Calculated properties

crystal & symmetry & system & theory & remark & result & experimental value \\
\hline
monoclinic TaNbPt$_2$S$_6$Se$_2$ & Cm, monoclinic & - & r2SCAN+D3(BJ) & - & density of states within about 0.4 eV of the Fermi energy 0.399 states/eV per atom & - \\
hexagonal Cu$_2$Sb & P6$_3$/mmc, hexagonal & - & GGA-PBEsol & - & ρ$_{0λ}$ along c 8.808 10⁻¹⁶ Ω m² & - \\
ω-Nb & P6/mmm & - & PET-OMat-S (machine-learned potential) & - & V/N 18.7 Å^3/atom & Nb (Im-3m): volume 17.98 Å³/atom (diffraction) \\
YRh & P63/mmc & - & HSE03 & without LO-TO splitting & maximum zone-center phonon frequency (no LO-TO splitting) 192 cm-1 & - \\
monoclinic Mg$_2$ZnCdSe$_4$ & Cm, monoclinic & - & WC & - & V/N 26.3 Å^3/atom & - \\
Zr2MoAg & P4/mmm & - & SevenNet-l3i5 (machine-learned potential) & doubtful: it relaxed to a cell whose proportions differ from the given one's by over 8% & V/N 20.0 Å^3/atom & - \\
Ta3GeC & Cmcm & - & PET-OMAD-S (machine-learned potential) & - & heat of formation -0.59 eV per atom & - \\
GaAl2P2As & P3m1 & +0.75% biaxial strain in the (0001) plane & GGA-PBEsol & - & V/N 21.4 Å^3/atom & - \\
orthorhombic Sc$_2$C & Pnnm, orthorhombic & - & r²SCAN & - & calculated VBM–CBM gap 0.00 eV & - \\
Cs2GeCl5I & I4mm & - & optB88-vdW & - & hole effective mass (harmonic mean over directions) 1.117 m₀ & - \\
triclinic Mo$_3$WO$_{12}$ & P1, triclinic & -3% (001) biaxial strain & GGA-PBEsol & - & strain energy E$_s$ 4.094 meV/atom; average in-plane stress (tensile positive) -2.135 GPa & - \\
hexagonal RbZnSb & P$\bar{6}$m2, hexagonal & - & r²SCAN & - & V/N 33.8 Å^3/atom & - \\
NaCd2GaSe4 & I-42m & - & PET-MAD-S 1.6 (machine-learned potential) & - & single-crystal elastic constant C44 18.73 GPa; ω$_{max}$(Γ) of the simulation cell 238.3 cm-1; Hill-averaged Poisson ratio 0.363; v$_L$ (polycrystal) 3.471 km/s; transverse acoustic velocity v$_T$ in polycrystalline form 1.608 km/s; θ$_D$ from elastic constants 178.0 K & - \\
2H-TaS$_2$ & - & +1.5% (0001) biaxial strain & rev-vdW-DF2 & - & density of states within about 0.2 eV of the Fermi energy 0.834 states/eV per atom; strain energy E$_s$ 7.233 meV/atom; average in-plane stress (tensile positive) 3.925 GPa & - \\
monoclinic LaY$_3$O$_8$ & Cm, monoclinic & - & MACE-MPA-0 (machine-learned potential) & - & V/N 13.8 Å^3/atom & - \\
SrPdCuGe₂ & I-4m2, No. 119 & under 8 GPa pressure & SG4 & - & V/N 17.4 Å^3/atom & - \\
VSiGe & P3212 & - & GGA-PBEsol & - & V/N 13.3 Å^3/atom & - \\
rhombohedral CdZnTe$_2$ & R3m, rhombohedral & +4.5% [1$\bar{1}$00]/[0001] shear strain & HSE06 & - & calculated VBM–CBM gap 1.60 eV & - \\
In2GaAl2N5 & R3m & +2% uniaxial strain along [1-100], other dimensions held & HSE06 & - & calculated VBM–CBM gap 1.85 eV & - \\
tetragonal Ti$_2$ZrNi$_4$Sb$_4$ & I$\bar{4}$2m, tetragonal & - & HSE06 & - & V/N 18.7 Å^3/atom & - \\
Hg3Te2I2 & I213 & - & r²SCAN & - & average high-frequency dielectric constant 6.788; directionally averaged long-wavelength refractive index 2.606; double refraction (n$_e$ − n$_o$) 0.000 & - \\
tetragonal MgScGa$_2$ & P4/mmm, tetragonal & - & GGA-PBEsol & without LO-TO splitting & maximum zone-center phonon frequency (no LO-TO splitting) 303 cm-1 & - \\
VPt3 & Pm-3m & +2% uniaxial strain along [111] & r2SCAN+SOC & - & calculated VBM–CBM gap 0.00 eV & - \\
rhombohedral K$_3$Cu$_3$P$_2$ & R$\bar{3}$m, rhombohedral & under 4 GPa & WC & - & lowest q = 0 optical phonon frequency ν$_{opt}$ (minus sign if imaginary) 105.1 cm-1 & - \\
trigonal Cd$_2$Zn$_2$S$_3$Te & P3m1, trigonal & in the Mg$_2$Zn$_2$S$_3$Te lattice & GGA-PBEsol & - & lowest q = 0 optical phonon frequency ν$_{opt}$ (minus sign if imaginary) 20.10 cm-1 & - \\
hexagonal NiO$_2$ & P6$_3$mc, hexagonal & -1.5% (0001) biaxial strain & HSE06+D3 & - & V/N 9.9 Å^3/atom & - \\
trigonal HfWTiN$_3$ & P$\bar{3}$m1, trigonal & - & HSEsol & - & V/N 10.1 Å^3/atom & - \\
rhombohedral NaInSe$_2$ & R3m, rhombohedral & - & r²SCAN & - & calculated direct band gap 1.636 eV & - \\
rhombohedral In$_2$Ga$_2$S$_3$Se & R3m, rhombohedral & +1% (0001) biaxial strain & r2SCAN+D3(BJ)+SOC & - & calculated direct band gap 1.083 eV & - \\
tetragonal Hg$_2$SnGeAs$_4$ & I$\bar{4}$2m, tetragonal & - & LDA & without LO-TO splitting & maximum zone-center phonon frequency (no LO-TO splitting) 253 cm-1 & - \\
rhombohedral Ga$_7$P$_5$As$_2$ & R3m, rhombohedral & - & SCAN+rVV10 & - & hole effective mass (harmonic mean over directions) 0.221 m₀ & - \\
trigonal HfTa$_2$S$_4$Se$_2$ & P$\bar{3}$m1, trigonal & - & LDA & - & density of states within about 0.2 eV of the Fermi energy 0.483 states/eV per atom & - \\